Computed values

When double perovskite Ca₂FeMoO₆ is calculated with r2SCAN+U, the theoretical band-gap energy is 0.94 eV.

We ran HSE on orthorhombic LaGaO₃ (Pnma, no. 62) (temperature: 300) and found that its lattice contribution to the thermal conductivity at 300 K, maximum over all directions (Boltzmann transport, HSE06) is 5.65 W/(m·K), its average isotopically pure lattice thermal conductivity at 300 K (BTE, HSE06) is 5.03 W/(m·K), its τ_4ph⁻¹/τ_tot⁻¹ for heat-carrying phonons at T = 300 K (HSE06, Boltzmann equation) is 5.7 %, its HSE06 BTE mean free path Λ_50 at 50% thermal conductivity accumulation at 300 K is 35.9 nm, its a-axis lattice thermal conductivity at 300 K (BTE, HSE06) is 4.91 W/(m·K) and its lattice thermal conductivity κ_b at 300 K from HSE06 BTE calculations is 4.47 W/(m·K).

When AgCuIn2Te2Se2 (C2) is calculated with r2SCAN+rVV10, the G is 17 GPa and the Young's modulus is 46 GPa.

When the (210) surface of Zr₃Cu₂O (P4₁32, no. 213) is calculated with r2SCAN+rVV10, the workfunction is 3.41 eV.

When Bi₂TeS₂ (Pnma, no. 62) is calculated with r2SCAN+rVV10, the volume is 29.9 Å³/atom.

We ran DD-RSH-CAM with spin-orbit coupling on BaHfN₂ (P4/nmm, no. 129) and found that its theoretical band-gap energy is 2.55 eV. When it is measured, the band gap is 2.17 eV (polycrystal, optical absorption edge).

When the (230) surface of MgAl₂SiN₄ (Pmn2₁, no. 31) is calculated with r2SCAN+rVV10, the surface energy is 2.43 J/m2.

We ran r²SCAN on Al (Fm-3m, no. 225) and found that its clean-limit λ_L (r2SCAN, SOC-corrected where applicable) is 19 nm, its clean-limit coherence length (r2SCAN, with any SOC correction) is 4927 nm, its λ⟨ω²⟩ (r2SCAN, with any SOC correction) is 360 meV² and its r2SCAN logarithmically averaged phonon energy ħω_log, with the spin-orbit coupling correction if any is 27.0 meV.

We ran r²SCAN on HfZr₂N₄ (Pnma, no. 62) and found that its formation energy is -1.81 eV atom⁻¹.

We ran r²SCAN on Y2MgSi2 (P4/mbm) and found that its volume is 21.8 Å³/atom.

When the (10-10) surface of Ta₂C (P-31m, no. 162) is calculated with r²SCAN, the surface energy is 3.43 J/m2.

When ScInTe3 (R3m) is calculated with r²SCAN, the theoretical smallest direct band-gap energy E_g,dir is 1.00 eV.